Simulation summary

r2SCAN+D3(BJ)-ATM+SOC run on NbAs in I4_1md, No. 109 finished: mean atomic volume = 17.4 Å³ per atom [measured: volume 17.39 Å³/atom (diffraction)]
LDA run on MoCo4Pt in F-43m, No. 216, +2% biaxial strain in the (001) plane (remark: doubtful) finished: magnetocrystalline anisotropy K per atom (K > 0 for an easy axis) = 0.014 meV atom⁻¹, magnetocrystalline anisotropy energy density (positive for an easy axis) = 0.189 MJ/m³, orbital magnetic moment of the most magnetic element = 0.031 μB, E(ε) − E(0) = 13.84 meV atom⁻¹, ⟨σ_∥⟩ (tension positive) = 9.264 GPa